Computed values

crystal; symmetry; case; theory; remark; maximum zone-center phonon frequency (no LO-TO splitting) [cm^-1]; measured
ZnCu2Hf; P4/mmm; -; HSE06; without LO-TO splitting; 174; -
Ag3Zn; Pm-3m; -; PET-OMAD-S (machine-learned potential); without LO-TO splitting; 181; -
HgNa4P2; R-3m; +1.5% [0001] uniaxial strain; PBEsol; without LO-TO splitting; 329; unstrained HgNa4P2 (R-3m): highest zone-centre phonon = 350 cm⁻¹ (powder, far-infrared absorption)
Ir2ZnGe; Fm-3m; -; vdW-DF2; without LO-TO splitting; 175; -
uranium borocarbide; Cmcm; (001) in-plane biaxial strain of +2.4%; r2SCAN; without LO-TO splitting; 907; -
Cs3H2F; I4/mmm; -; PBEsol+D3; without LO-TO splitting; 623; -
AlAgPtRh; F-43m; -; HSE06; without LO-TO splitting; 208; -
AlIrLu; P-62m; (0001) in-plane biaxial strain of -3.6%; HSE06; without LO-TO splitting; 380; -
LaFe12; I4/mmm; -; PET-OMat-S (machine-learned potential); without LO-TO splitting; 349; -
C6H10N22O4; P-1; at 1.5 GPa; rVV10; without LO-TO splitting; 3443; C6H10N22O4 (P-1) at ambient pressure: highest zone-centre phonon = 3417 cm⁻¹ (infrared)
ZnHg3CdSe5; Imm2; -; PET-MAD-S 1.6 (machine-learned potential); without LO-TO splitting; 200; -
Mn2PdCu3Fe6; P4/mmm; -; PET-OMat-S (machine-learned potential); without LO-TO splitting; 248; -
W3Hf2Ta3C8; P2/m; -; MACE-MPA-0 (machine-learned potential); without LO-TO splitting; 651; -
Nb4Ta3Hf; Cmmm; -; MACE-MPA-0 (machine-learned potential); without LO-TO splitting; 169; -
LiF2H; R-3m; -; PBEsol; without LO-TO splitting; 1774; -
Ni3Co4Pt; Pmm2; -; SevenNet-0 (machine-learned potential); without LO-TO splitting; 267; -